DFT results

* Ruddlesden–Popper Sr3V2O7 (I4/mmm), +2.4% uniaxial strain along [100]: DFT (PBEsol) (remark: doubtful) volume 12 A^3/atom
* LaLuAl$_2$O$_6$ (P4/mmm, no. 123): HSE06 hybrid DFT volume 10 A^3/atom
* ordered Hg$_{0.25}$Mg$_{0.75}$S$_{0.5}$Te$_{0.5}$ (R3m, no. 160): DFT (PBEsol) volume 28 A^3/atom
* Ag$_2$GaSbSe$_4$ (Cmme, no. 67): PET-MAD-S 1.6 (machine-learned potential) volume 22 A^3/atom
* C$_{34}$H$_{44}$ (P$\bar{1}$, no. 2), pressurized to 1 GPa: HSE06+D3 volume 8 A^3/atom; vs measured: C34H44 (P-1) at ambient pressure: volume = 8.63 Å³/atom (223 K, diffraction)
* TaNb3W2Mo6 (Immm), at 6 GPa: r2SCAN meta-GGA volume 16 A^3/atom
* Cs$_2$PuO$_2$F$_4$ (C2/m, no. 12): SevenNet-0 (machine-learned potential) volume 21 A^3/atom
* 36H-SiC, +1.5% strain applied along the [0001] axis: r2SCAN meta-GGA volume 10 A^3/atom; vs measured: unstrained SiC (P3m1): volume = 10.33 Å³/atom (diffraction)
* LiGeBiSe3 (P3m1): HSE06 hybrid DFT volume 24 A^3/atom
* Ca$_3$MgGe$_4$O$_{12}$ (Pm, no. 6): rigid-ion Morse (force field) volume 10 A^3/atom
* PdCoIn$_4$ (P4/mmm, no. 123): PET-OMat-S (machine-learned potential) volume 21 A^3/atom
* TaCu$_4$Al$_5$ (P4/mmm, no. 123): PET-OMat-S (machine-learned potential) (remark: doubtful: it relaxed to a cell whose proportions differ from the given one's by over 8%) volume 14 A^3/atom
* TiCo6Si5 (Cmmm), at 1.5 GPa: PET-OMat-S (machine-learned potential) volume 11 A^3/atom
* ordered Zn$_{0.2}$Mg$_{0.8}$S$_{0.4}$Se$_{0.6}$ (I$\bar{4}$m2, no. 119): r2SCAN meta-GGA volume 24 A^3/atom
* NaOH (R3m, no. 160): DFT (PBEsol) volume 10 A^3/atom; vs measured: NaOH (P21/m): volume = 10.98 Å³/atom (diffraction)
* Au$_3$AgIn$_3$Sb$_2$ (C222$_1$, no. 20): PET-OMAD-S (machine-learned potential) volume 23 A^3/atom
* Zr$_2$Ti$_2$BiSb (I4mm, no. 107): DFT (PBEsol) volume 21 A^3/atom
* PdCuSn$_4$ (P4/mmm, no. 123), +0.75% strain applied along the [001] axis: r2SCAN+SOC volume 22 A^3/atom
* NiCu (C2): SevenNet-0 (machine-learned potential) volume 11 A^3/atom
* Ag2CuAl6 (Immm): DFT (PBEsol) volume 17 A^3/atom
* ordered Cd$_{0.25}$Hg$_{0.25}$Zn$_{0.5}$Te (Pm, no. 6), (001) in-plane biaxial strain of +2.4%: HSE06 hybrid DFT volume 33 A^3/atom
* CaCd$_2$SSe$_2$ (Imm2, no. 44): PET-OMat-S (machine-learned potential) volume 30 A^3/atom
* WMo$_2$S$_4$Te$_2$ (P3m1, no. 156): r2SCAN+D3(BJ) volume 21 A^3/atom
* Li4CrFe3O8 (P2/m), -0.8% biaxial strain in the (001) plane: DFT (PBEsol) (remark: doubtful) volume 8 A^3/atom
* SrLi$_6$F$_8$ (R$\bar{3}$, no. 148): DFT (PBEsol) volume 11 A^3/atom
* ordered Mg$_{0.5}$Cd$_{0.5}$S (P$\bar{4}$m2, no. 115): MACE-MPA-0 (machine-learned potential) volume 25 A^3/atom
* tetragonal MoB, -1.5% strain applied along the [001] axis: DFT (PBEsol) volume 10 A^3/atom; vs measured: unstrained MoB (I41/amd): volume = 10.23 Å³/atom (diffraction)
* MgBeHg2Te4 (P3m1): DFT (PBEsol) volume 31 A^3/atom
* CuZn$_5$Ga$_4$ (R$\bar{3}$m, no. 166): r2SCAN meta-GGA volume 15 A^3/atom
* CH8N4O4S (P-1), at 0.5 GPa: r2SCAN+D3(BJ) volume 8 A^3/atom
* Bi$_3$Se$_3$O$_2$ (I4/mmm, no. 139), pressurized to 6 GPa: rev-vdW-DF2 volume 21 A^3/atom
* MnIrZn4 (C2/m), +0.5% uniaxial strain along [100]: DFT (PBEsol) volume 13 A^3/atom